DFT results

| Formula | Symmetry | observed | Functional | Remark | Result |
|---|---|---|---|---|---|
| Mg3STe2 | P-3m1 | - | r2SCAN | - | calculated density 4.279 g cm⁻³; mean NN distance 2.827 Å; a-axis lattice constant 4.037 Å; c 9.901 Å; average distance from the Mg site to its 6 nearest neighbors 2.859 Å |
| TaCu2Al3 | P4/mmm | - | PBEsol | - | ρ(300 K) 25.3 μΩ·cm |
| V4InC2Sb | P-6m2 | - | r2SCAN+SOC | - | average volume per atom 13.5 Å³ per atom |
| ilmenite-type LiNbO3 | - | highest zone-centre phonon 738 cm⁻¹ (powder, Raman scattering) | r2SCAN | without LO-TO splitting | top zone-centre optical mode 790 cm⁻¹ |